DFT results

orthorhombic TiSrO$_3$ [#38] by WC → calculated min. direct gap 2.318 eV; vs observed: TiSrO3 (cubic perovskite, Pm-3m): smallest direct gap 3.77 eV (single crystal, 300 K, spectroscopic ellipsometry)
half-Heusler NiLuSb, biaxially strained by +3.6% in the (111) plane, cell otherwise fixed by DFT-LDA (remark: doubtful: the gap is so narrow that the bands may be crossed or inverted) → calculated min. direct gap 1.002 eV
tetragonal BaC$_2$ [#139] by DFT-LDA → calculated min. direct gap 2.024 eV
tetragonal ZrO$_2$, uniaxial strain ε = -2.25% along [110] by HSE06@PBE → calculated min. direct gap 6.109 eV; vs observed: ZrO2 (tetragonal, P42/nmc): smallest direct gap 5.87 eV (film, nanostructure, 5 nm layers in Al2O3 nanolaminate, Al2O3 absorption subtracted, optical transmission and reflection)